## perovskite-type rubidium niobate [Amm2, orthorhombic]
SevenNet-l3i5 (machine-learned potential) results
cell volume per atom: 14.5 A^3/atom
measured: volume = 13.63 Å³/atom (300 K, diffraction)

## Hf₄Ti₂SiGeO₁₆ [P4̄m2, tetragonal]
GGA-PBEsol results
cell volume per atom: 11.5 A^3/atom

## alpha-stannous oxide
PBE+D3(BJ) results
cell volume per atom: 17.5 A^3/atom
measured: volume = 18.13 Å³/atom (296 K, diffraction)

## W [Fm-3m]
WC results
cell volume per atom: 16.1 A^3/atom
measured: W (Im-3m): volume = 15.85 Å³/atom (298 K, diffraction)

## iron monoboride [Pnma, orthorhombic], (001) in-plane biaxial strain of -1.5%
MACE-MPA-0 (machine-learned potential) results
cell volume per atom: 7.7 A^3/atom
measured: unstrained FeB (Pnma): volume = 8.23 Å³/atom (300 K, diffraction)

## barium aluminum hafnium oxide BaAl₂HfO₆ [P4/mmm, tetragonal]
r²SCAN results
cell volume per atom: 10.4 A^3/atom

## Fe₃CoPt₂ intermetallic [P3m1, trigonal]
GGA-PBEsol results
cell volume per atom: 12.8 A^3/atom

## yttrium indium nitride Y₃InN₄ [R3̄m, rhombohedral]
r²SCAN results
cell volume per atom: 14.1 A^3/atom

## palladium aluminum silicide Pd₄Al₃Si [R3, rhombohedral]
r²SCAN results
cell volume per atom: 14.2 A^3/atom

## niobium(V) oxide [I4/mmm, tetragonal]
GGA-PBEsol results
remark: doubtful
cell volume per atom: 18.7 A^3/atom
measured: Nb2O5 (C2/c): volume = 11.91 Å³/atom (diffraction)

## magnesium lead sulfide MgPbS₂ [Pmmn, orthorhombic], -2% [100] uniaxial strain
MACE-MPA-0 (machine-learned potential) results
cell volume per atom: 22.3 A^3/atom

## tin hafnium oxide SnHf₃O₈ [P3m1, trigonal], (101̄0) in-plane biaxial strain of -3%
GGA-PBEsol results
cell volume per atom: 29.0 A^3/atom

## titanium zirconium oxide TiZr₃O₈ [I4/mmm, tetragonal], pressurized to 4 GPa
GGA-PBE results
cell volume per atom: 10.6 A^3/atom

## ytterbium magnesium antimonide YbMg₂Sb₂ [P3̄m1, trigonal], (0001) in-plane biaxial strain of -0.75%
PET-OMat-S (machine-learned potential) results
remark: doubtful: it relaxed to a cell whose proportions differ from the given one's by over 8%
cell volume per atom: 26.7 A^3/atom
measured: unstrained YbMg2Sb2 (P-3m1): volume = 28.24 Å³/atom (diffraction)

## A-type yttria [P3̄m1, trigonal], (0001) in-plane biaxial strain of +1%
PET-OMat-S (machine-learned potential) results
cell volume per atom: 13.9 A^3/atom
measured: unstrained Y2O3 (Ia-3): volume = 15.07 Å³/atom (298 K, diffraction)

## titanium gallium tin germanide Ti₂Ga₂SnGe [P4mm, tetragonal], +1% [110] uniaxial strain
SevenNet-l3i5 (machine-learned potential) results
cell volume per atom: 18.1 A^3/atom

## AgVSi₂O₆ [C2/c, monoclinic]
PBE+U results
cell volume per atom: 11.6 A^3/atom

## Ba3AlAs3 [Cmce], +4.5% biaxial strain in the (001) plane
GGA-PBEsol results
cell volume per atom: 33.9 A^3/atom
measured: unstrained Ba3AlAs3 (Cmce): volume = 32.33 Å³/atom (200 K, diffraction)

## AgCuAs₂S₂ [Pmc2₁, orthorhombic], +0.8% [100] uniaxial strain
GGA-PBEsol results
cell volume per atom: 20.8 A^3/atom

## tantalum niobium oxide TaNbO₅ [P2₁/m, monoclinic]
r²SCAN results
cell volume per atom: 13.9 A^3/atom

## gallium orthophosphate [I4̄, tetragonal]
GGA-PBEsol results
cell volume per atom: 15.0 A^3/atom
measured: GaPO4 (P3121): volume = 12.74 Å³/atom (293 K, diffraction)

## B₂CS [R3m, rhombohedral], pressurized to 1.5 GPa
DFT-LDA results
cell volume per atom: 8.8 A^3/atom

## HfGeSi₄P₈ [I4̄, tetragonal]
GGA-PBEsol results
cell volume per atom: 18.1 A^3/atom

## scandium aluminum nitride Sc₄AlN₅ [I4/mmm, tetragonal], pressurized to 7.5 GPa
GGA-PBEsol results
cell volume per atom: 10.4 A^3/atom